DFT results

monoclinic InTe in No. 12 by PET-OMat-S+D3(BJ) (machine-learned potential) => mean atomic volume 30.5 Å³/atom; vs experiment: InTe (Fm-3m): volume 29.22 Å³/atom (diffraction)
rhombohedral TiWN2 in No. 166, pressure: 3 GPa by PET-OMAD-S (machine-learned potential) => mean atomic volume 9.5 Å³/atom
MgAlPO5 in P21/c, +1.12% shear strain between [010] and [001] by GGA-PBEsol => total energy per atom referenced to zero strain 0.239 meV per atom, shear stress σs 0.499 GPa
hexagonal ZrBeSi in No. 194 by GGA-PBEsol => frequency of the lowest Γ-point optical mode (negative values denote imaginary frequencies) 188.3 1/cm
orthorhombic PbRu3O8 in No. 65, biaxial ε∥ = -1.5%, (001) plane by GGA-PBEsol => density of states N(E) averaged over approximately EF ± 0.4 eV 0.560 states/eV per atom
tetrataenite (NiFe), biaxial ε∥ = +1%, (001) plane by GGA-PBE => magnetization M 1.65 μ_B/atom; vs experiment: unstrained Fe0.5Ni0.5 (alloy, Fm-3m): saturation moment per atom 1.65 μB (magnetisation)
tetragonal SrAgSeCl in No. 129 by GGA-PBE (remark: without LO-TO splitting) => maximum zone-center phonon frequency (no LO-TO splitting) 241 1/cm
orthorhombic Rb2Mn5As4 in No. 63 by GGA-PBE => mean atomic volume 21.9 Å³/atom
monoclinic InS in No. 12, with the lattice vectors of InSe by PBE+D3(BJ) (remark: without LO-TO splitting) => maximum zone-center phonon frequency (no LO-TO splitting) 272 1/cm; vs experiment: unstrained InS (Pnnm): highest zone-centre phonon 317.6 cm⁻¹ (single crystal, 300 K, Raman scattering)
GaSb by PET-OMat-S (machine-learned potential) => bulk modulus B 46 GPa; vs experiment: bulk modulus 56.3 GPa (zincblende)
ScZn5 in P6/mmm, on the lattice of ScNi5 by GGA-PBE => density of states N(E) averaged over approximately EF ± 0.2 eV 0.336 states/eV per atom
zinc-blende GaN in F-43m, at 3 GPa by WC => theoretical VBM–CBM gap 1.81 eV; vs experiment: GaN (zincblende, F-43m) at ambient pressure: band gap 3.3 eV (0 K)
WP in P-6m2 by CHGNet 0.3.0 (machine-learned potential) => modulus of rigidity (Hill average) 33.38 GPa, Hill Young's modulus EH 94.75 GPa, elastic stiffness coefficient c11 211.8 GPa, elastic stiffness coefficient c12 153.9 GPa, elastic stiffness coefficient c13 206.3 GPa, elastic stiffness coefficient c33 358.7 GPa
monoclinic GaAl4BN6 in No. 8 by GGA-PBE => unit cell dimension a 11.26 angstrom, lattice constant b 3.066 angstrom, lattice constant c 7.209 angstrom, density 3.761 g/cm^3, average nearest-neighbour interatomic distance 1.796 angstrom, lattice parameter β (conventional cell) 104.7 degrees
tetragonal HfCrC2 in No. 123 by GGA-PBEsol (remark: not the ground state) => density of states N(E) averaged over approximately EF ± 0.2 eV 0.570 states/eV per atom, ⟨vF⟩ 3.091 10⁵ m/s, electron spin polarization in an energy window around EF 53.98 %, largest local magnetic moment (spin contribution) 1.530 Bohr magnetons
Sn2LaNbO6 in C2/m by GGA-PBE => theoretical VBM–CBM gap 1.71 eV
monoclinic MgZn3O4 in No. 6, biaxial ε∥ = -0.75%, (010) plane by r²SCAN => unit cell dimension a 5.531 angstrom, lattice constant b 3.252 angstrom, lattice constant c 10.62 angstrom, density 5.026 g/cm^3, average nearest-neighbour interatomic distance 1.963 angstrom, shortest Mg–neighbor distance in the first coordination shell 1.953 angstrom
tetragonal NaCuO in No. 139, biaxial ε∥ = +2%, (001) plane by GGA-PBEsol => unit cell dimension a 8.924 angstrom, lattice constant c 4.641 angstrom, density 3.685 g/cm^3, average nearest-neighbour interatomic distance 2.004 angstrom, shortest Na–neighbor distance in the first coordination shell 2.342 angstrom, maximum first-shell Na–neighbour separation r_max 2.427 angstrom; vs experiment: unstrained NaCuO (I4/mmm): a = 8.87, c = 4.67 Å (diffraction)
orthorhombic KLaTi2O6 in No. 38 by WC => CBM effective mass 0.59 m_e
2H-SiC in No. 186, under biaxial strain of +1% in the (0001) plane, other dimensions fixed by Tersoff (force field) => total energy per atom referenced to zero strain 3.808 meV per atom, average in-plane normal stress (+ tensile, − compressive) 5.919 GPa
orthorhombic Zr2TiVSi4 in No. 47, pressure: 5 GPa by GGA-PBE => density of states N(E) averaged over approximately EF ± 0.2 eV 0.523 states/eV per atom
monoclinic Na3GaO3 in No. 12 by MACE-MPA-0+D3(BJ) (machine-learned potential) (remark: without LO-TO splitting) => maximum zone-center phonon frequency (no LO-TO splitting) 663 1/cm
trigonal AlBN2 in No. 156 by PET-MAD-S 1.6 (machine-learned potential) => mean atomic volume 8.2 Å³/atom
orthorhombic Y2Se2HI in No. 25, under biaxial strain of +3% in the (010) plane, other dimensions fixed by GGA-PBEsol => total energy per atom referenced to zero strain 10.98 meV per atom, average in-plane normal stress (+ tensile, − compressive) 2.405 GPa
monoclinic Ga3AlN4 in No. 8, biaxial ε∥ = +2%, (100) plane by GGA-PBE => CBM effective mass 0.18 m_e
hexagonal MoSeTe in No. 187 by PBE+D3(BJ) => mh* (harmonic average over directions) 0.788 m_e, modulus of rigidity (Hill average) 41.09 GPa, Hill Young's modulus EH 97.91 GPa, elastic stiffness coefficient c11 160.8 GPa, elastic stiffness coefficient c12 35.31 GPa
tetragonal Mg2ScPO2 in No. 139 by SevenNet-0 (machine-learned potential) => mean atomic volume 14.0 Å³/atom
monoclinic WMo3S4Se4 in No. 6 by GFN1-xTB (tight binding) (remark: doubtful: it relaxed to a cell whose proportions differ from the given one's by over 8%) => theoretical VBM–CBM gap 1.15 eV
rhombohedral SnSi9 in No. 160 by HSE => theoretical VBM–CBM gap 0.38 eV
Zn2As2O7 in C2/m by GGA-PBEsol => density 4.981 g/cm^3, average nearest-neighbour interatomic distance 1.768 angstrom, unit cell dimension a 6.465 angstrom, lattice constant b 8.589 angstrom, lattice constant c 4.824 angstrom, lattice parameter β (conventional cell) 102.2 degrees
orthorhombic MoAg in No. 67 by EAM (force field) => mean atomic volume 16.8 Å³/atom
monoclinic K4NaCl5 in No. 12, biaxial ε∥ = +2%, (001) plane by GGA-PBE => mean atomic volume 30.9 Å³/atom